the strontium magnesium sulfide SrMg₂S₃ (P3̄m1) was studied in HSE, where its theoretical band gap equals 3.53 eV. the iridium tin boride Ir₆Sn₅B₂ (P6̄2m) was studied in r²SCAN, where its atomic volume equals 16.5 A^3/atom. Measurements on it find a volume of 16.18 Å³/atom (diffraction). The 193Ir Mössbauer spectrum of Y₃MgRhIr₂Sn₂ (Amm2) was studied in r²SCAN, where its Ir isomer shift δ (vs. Ir metal) equals 1.30 mm/s. Na₅(CN₂)₃ (Im3̄m) was studied in HSE, where its theoretical energy gap for one spin direction equals 4.93 eV. Within r2SCAN+rVV10, C₁₂H₈N₂O₆U (Cc) is found to have a shear modulus of 7.6 GPa, a Young's modulus of 19.7 GPa, a Poisson's coefficient ν of 0.30, a volumetric mass density of 2.80 g cm⁻³, a hydrostatic bulk modulus of 14.8 GPa and a universal anisotropy of 2.1. C₆H₂Cl₄InN₂S₄ (Cmcm) was studied in HSE, where its largest absolute integrated magnetization in any N atomic sphere equals 0.20 Bohr magnetons. Within r²SCAN, YMn6Si6 (P6/mmm) is found to have an elastic constant C11 of 307 GPa, an elastic constant C12 of 80.2 GPa, an elastic constant C13 of 59.1 GPa, an elastic constant C33 of 399 GPa and an elastic constant C44 of 111 GPa. Within HSE, Mg₇SCl₁₂ (R3̄) is found to have a theoretical smallest direct band-gap energy Eg,dir of 6.14 eV and a theoretical band-gap energy (incl. SOC) of 6.13 eV. Within r²SCAN, the ruthenium boride Ru₃B (Cmcm) is found to have a Ru 4d projected DOS at the Fermi level (states/eV per Ru atom) of 0.97 and a B 2p projected DOS at the Fermi level (states/eV per B atom) of 0.095. Within r²SCAN, Mg3MnH7 (P63/mmc) is found to have an elastic constant C11 of 128 GPa, an elastic constant C12 of 23.9 GPa, an elastic constant C13 of 36.1 GPa, an elastic constant C33 of 190 GPa and an elastic constant C44 of 52.6 GPa. Within r²SCAN, kesterite Cu₂BeSnSe₄ is found to have a Vzz(Be) of 0.017 ×10²¹ V/m², a Be quadrupolar asymmetry parameter ηQ of 0.00, a magnitude of the Be quadrupole coupling constant of 0.022 MHz, a maximum beryllium nuclear quadrupole resonance (NQR) frequency of 0.011 MHz, a Vzz(Sn) of -1.89 ×10²¹ V/m² and a Sn quadrupolar asymmetry parameter ηQ of 0.00. Within r2SCAN+rVV10, C₄H₃BF₂LiNO₄ (Pnma) is found to have a theoretical band gap of 4.32 eV.